Calculated properties

Compound & Space group & experiment & Method & Remark & Result \\
\hline
alpha-Cr$_{2}$O$_{3}$ & - & bulk modulus = 234 GPa & r2SCAN+U & - & bulk elastic modulus 233 GPa \\
double perovskite LiLa$_{2}$MoO$_{6}$ & - & - & r²SCAN & the magnetic order is undecided & highest magnetic moment on any atom 0.48 μB; μ$_{0M}$ 0.09 T; min(E$_{non}$-FM) − E$_{FM}$ 2 meV per magnetic atom \\
KVMoF6 & Pmmm & - & r2SCAN+U+rVV10 fit to orders, Monte Carlo & - & T_N (fit to magnetic configurations) 175 K \\
Ni$_{7}$Cu$_{3}$Te$_{2}$ & P-4m2 & - & GGA-PBE & - & magnetic moment 0.00 Bohr magnetons per atom \\